First-principles data

## CuPS2 (C2/c)
DFT-HSE06 results
calculated smallest valence-to-conduction band separation at the same k-point: 2.32 eV

## GaAsSe (P3m1)
DFT-HSE06 results
calculated smallest valence-to-conduction band separation at the same k-point: 1.39 eV
calculated SOC-corrected band gap: 1.36 eV

## LiTiW3Si8N16 (P-6m2)
DFT-r2SCAN results
heat of formation: -1.14 eV atom⁻¹

## CsInO2 (I-42d)
DFT-HSE06 results
calculated band gap Eg: 3.42 eV

## L12 HfAl3
DFT-r2SCAN results
K0: 114 GPa

## Fe4Co5 (I4/mmm), interstitial H
DFT-r2SCAN results
E_bind (single H interstitial): -0.62 eV
volume change on inserting one H atom: 2.7 Å³

## TaVO5 (C2/c)
r2SCAN+U+rVV10 results
average volume per atom: 13.7 A^3/atom
expt.: TaVO5 (Pnma): volume 16.19 Å³/atom (diffraction)

## Li2Zn6Al15TaO32 (R-3m)
DFT-r2SCAN results
calculated band gap Eg: 1.50 eV